Compound & Symmetry & Case & Method & Remark & Result & expt. \\
\hline
Tm9Fe10Ge10 & Immm & - & DFT (r2SCAN) & 4f moments left out & net spin moment 0.0 Bohr magnetons per atom & - \\
Li$_{2}$C$_{2}$N$_{8}$·2H$_{2}$O & P$\bar{1}$ & - & DFT (r2SCAN) & - & clamped-ion permittivity ε$_{∞}$ computed with the r2SCAN functional 2.50 & - \\
YScO2 & R-3m & (0001) surface & DFT (r2SCAN) & - & surface energy γ 1.2 J m-2 & - \\
Pr$_{2}$TeO$_{6}$ & P2$_{1}$2$_{1}$2$_{1}$ & - & hybrid DFT (HSE06) & 4f levels left out & theoretical smallest direct gap 5.07 eV; theoretical E$_{gap}$ with SO coupling 5.01 eV & band gap 3.7 eV (powder, diffuse reflectance) \\
In$_{3}$Ga$_{5}$O$_{12}$ & Cm & - & DFT (r2SCAN) & - & ρ 6.19 g cm⁻³; energy above the convex hull of competing phases 17 meV atom⁻¹; cohesive energy E$_{c}$ 4.76 eV atom⁻¹ & - \\
BaAuAs & P6$_{3}$/mmc & (10$\bar{1}$2) slab & RPBE & - & adsorption energy of CO calculated with the RPBE functional -0.23 eV & - \\
UCoGa$_{5}$ & P4/mmm & (001) slab, sites: 1 & RPA, on RPBE's structures & - & E$_{ads}$^RPA(CH$_{3}$) 0.33 eV & - \\
LaAsO$_{3}$ & P2$_{1}$/m & - & r2SCAN+rVV10 & - & shear elastic modulus 53 GPa; elastic modulus (E) 138 GPa & - \\
Fe$_{5}$Pt$_{4}$ & I4/mmm & (109) slab & DFT (r2SCAN) & - & surface energy γ 1.9 J m-2 & - \\
Pr$_{2}$Al$_{2}$Ge & Cmcm & (010) slab & the study of adsorption in HSE06+D4 (starting from r2SCAN's structures) & - & adsorption energy of oxygen from HSE06 with the D4 dispersion correction -1.08 eV & - \\
TaRu$_{3}$Si$_{2}$ & P4/mmm & - & DFT (r2SCAN) & - & ρ 11.15 g cm⁻³; energy above the convex hull of competing phases 37 meV atom⁻¹; cohesive energy E$_{c}$ 6.60 eV atom⁻¹; density of states at the Fermi energy 0.55 per eV per atom & - \\
Bi3SbS6 & P21/m & (10-2) surface & r2SCAN+rVV10 & - & surface energy γ 0.3 J m-2 & - \\
beta-FeP$_{4}$ & - & hydrogen interstitial & r2SCAN, against HSE06's band edges & - & donor CTL below the CB minimum 0.47 eV; ionisation energy of the defect's deepest level with respect to the closer band edge 0.47 eV; acceptor level above the VBM 1.26 eV; ΔE$_{form}$(H_i, q = +1) at the VBM 0.80 eV & - \\
CoBe3 & Fm-3m & - & DFT (r2SCAN) & - & E$_{form}$ -0.1 eV atom⁻¹ & - \\
Hf$_{5}$NbC$_{5}$ & C2/m & - & DFT (r2SCAN) & - & E$_{form}$ -0.9 eV atom⁻¹ & - \\
ZnTi5N6 & C2/m & neutral N vacancy, N-rich & DFT (r2SCAN) & - & defect formation enthalpy ΔH$_{f}$ 2.7 eV & - \\